{"formula": "ordered Hf0.25Ti0.75N", "sg": "Cmmm", "case": "point defect Zr_Ti (site 1 of 2), 1 in 12", "xc": "DFT-r2SCAN", "unit-cell parameter a [angstrom]": 6.134, "unit-cell parameter b [angstrom]": 8.677, "c-axis lattice parameter [angstrom]": 3.077, "average of the 6 shortest interatomic distances from the doping site [angstrom]": 2.225, "ΔV_atom/V_atom [%]": 1.675}
{"formula": "wurtzite CdS", "sg": "P63mc", "case": "(10-10) surface, 18.2 Å film", "xc": "PBE0@PBE", "computed VBM–CBM gap [eV]": 2.83, "measured": "bulk CdS (P63mc): band gap 2.42 eV"}
{"formula": "MoSiC2", "sg": "P63mc", "xc": "DFT (LDA)", "N(E) within ~0.4 eV of EF [states/eV per atom]": 0.440}
{"formula": "ordered AlP0.2As0.6Sb0.2", "sg": "R3m", "case": "point defect Sn_As (site 1 of 3), 1 in 12", "xc": "DFT-r2SCAN", "unit-cell parameter a [angstrom]": 4.059, "c-axis lattice parameter [angstrom]": 50.29, "average of the 4 shortest interatomic distances from the doping site [angstrom]": 2.588, "ΔV_atom/V_atom [%]": 1.278}
{"formula": "YCrO3", "sg": "Pnma", "xc": "DFT (LDA)", "remark": "not the ground state; doubtful: it includes the strain energy of another functional's geometry", "E_form [eV per atom]": -3.16}
{"formula": "ordered Mo0.5W0.5Te2", "sg": "C2/m", "case": "2D form, 2 layers", "xc": "rev-vdW-DF2", "mean NN distance [angstrom]": 2.731, "vertical distance between the top and bottom atoms [angstrom]": 10.67, "average interlayer spacing [angstrom]": 7.034}
{"formula": "ordered Sr0.5Ca0.5SnO3", "sg": "I-42m", "xc": "DFT-PBEsol", "E_form [eV per atom]": -2.33}
{"formula": "(110) YCu surface", "sg": "Pm-3m", "case": "4.8 Å film", "xc": "DFT (LDA)", "N(E) within ~0.2 eV of EF [states/eV per atom]": 1.171}
{"formula": "In2Te3", "case": "2D form", "xc": "DFT-PBE", "electron work function [eV]": 5.41}
{"formula": "Sr2ZrRuO6", "sg": "I4/m", "xc": "revPBE", "volume [Å3/atom]": 13.6}
{"formula": "(10-10) PtPdSi surface", "sg": "P-62m", "case": "5.6 Å film", "xc": "DFT-PBE", "remark": "doubtful", "N(E) within ~0.2 eV of EF [states/eV per atom]": 0.446}
{"formula": "(100) IrNiGe2 surface", "sg": "Pmn21", "case": "5.4 Å film", "xc": "DFT-PBE", "N(E) within ~0.2 eV of EF [states/eV per atom]": 0.502}
{"formula": "ordered SnSTe0.75Se0.25", "case": "2D form", "xc": "DFT-PBEsol", "E_form [eV per atom]": -0.22}
{"formula": "(100) SrPd2Ge2 surface", "sg": "I4/mmm", "case": "4.4 Å film", "xc": "optB88-vdW", "remark": "doubtful: it includes the strain energy of another functional's geometry", "γ_surf [J/m2]": 1.05}
{"formula": "SrFe2O3", "sg": "Cmmm", "case": "(100) surface, 5.8 Å film", "xc": "revPBE", "electron work function [eV]": 2.60}
{"formula": "InAl3As4", "sg": "Cm", "case": "(010) surface, 8.2 Å film", "xc": "DFT-PBE", "remark": "doubtful: it includes the strain energy of another functional's geometry", "γ_surf [J/m2]": 0.62}
{"formula": "wurtzite HgS", "sg": "P63mc", "case": "neutral Hg-on-S antisite, 36-atom cell, S-rich", "xc": "DFT-PBEsol", "remark": "doubtful", "defect formation enthalpy ΔHf [eV]": 2.33}
{"formula": "(010) PdNiSi2 surface", "sg": "Pmn21", "case": "16.1 Å film", "xc": "DFT-PBEsol", "N(E) within ~0.2 eV of EF [states/eV per atom]": 0.396}
{"formula": "AgNO2", "sg": "Imm2", "case": "Au substituting for Ag, 1 in 8", "xc": "r2SCAN+D3(BJ)", "unit-cell parameter a [angstrom]": 3.205, "unit-cell parameter b [angstrom]": 6.439, "c-axis lattice parameter [angstrom]": 5.092, "average of the 3 shortest interatomic distances from the doping site [angstrom]": 2.267, "ΔV_atom/V_atom [%]": 1.660}
{"formula": "(11-20) ordered Sn0.25Si0.25Ge0.5 surface", "sg": "R3m", "case": "8.2 Å film, hydrogen-capped", "xc": "DFT-PBE", "ionization energy [eV]": 4.50}
{"formula": "BiBr3", "sg": "C2/m", "case": "2D form, 2 layers", "xc": "HSE06@PBE", "computed VBM–CBM gap [eV]": 3.63}
{"formula": "MgSn3O4", "sg": "P21/m", "case": "point defect V_Sn^× (site 3 of 3), 32-atom cell, from the pure elements", "xc": "DFT-r2SCAN", "remark": "doubtful: it includes the strain energy of another functional's geometry", "defect formation enthalpy ΔHf [eV]": 1.68}
{"formula": "Na4OBr2", "sg": "I4/mmm", "xc": "HSE06@PBE", "computed VBM–CBM gap [eV]": 3.81}
{"formula": "Hg4ZnSe5", "sg": "R3m", "case": "(11-20) surface, 8.5 Å film", "xc": "PET-OMat-S (machine-learned potential)", "γ_surf [J/m2]": 0.11}
{"formula": "ordered ZrAs0.25P1.75", "sg": "Pm", "xc": "PET-OMat-S (machine-learned potential)", "K0 [GPa]": 119}
{"formula": "(110) C surface", "sg": "Fd-3m", "case": "6.3 Å film, hydrogen-capped", "xc": "DFT-PBEsol", "surface energy referenced to the bulk and molecular H2 [J/m2]": -0.818}
{"formula": "(110) InCo surface", "sg": "Pm-3m", "case": "17.4 Å film", "xc": "DFT-PBEsol", "γ_surf [J/m2]": 1.35}
{"formula": "ordered W0.75Mo0.25Si2", "sg": "P2/m", "case": "point defect Al_Si (site 4 of 4), 1 in 16", "xc": "DFT-PBEsol", "remark": "doubtful", "N(E) within ~0.4 eV of EF [states/eV per atom]": 0.181}
{"formula": "MgO", "sg": "I4/mmm", "case": "point defect V_O^×, under -1.2% of biaxial strain in the (001) plane, 32-atom cell, Mg-rich", "xc": "DFT-PBE", "defect formation enthalpy ΔHf [eV]": 1.27}
{"formula": "Sr3NbTi2O9", "sg": "P4/mmm", "case": "point defect Sc_Sr (site 1 of 2), 1 in 6", "xc": "DFT-PBE", "unit-cell parameter a [angstrom]": 3.975, "c-axis lattice parameter [angstrom]": 11.88, "average of the 12 shortest interatomic distances from the doping site [angstrom]": 2.750, "ΔV_atom/V_atom [%]": -1.241}
{"formula": "rock-salt TiN", "sg": "Fm-3m", "case": "(001) surface, 4.2 Å film", "xc": "DFT (LDA)", "electron work function [eV]": 2.99, "measured": "TiN (Fm-3m): work function 4.7 eV"}
{"formula": "KPtS6I", "sg": "P312", "xc": "DFT-PBEsol", "computed VBM–CBM gap [eV]": 0.00}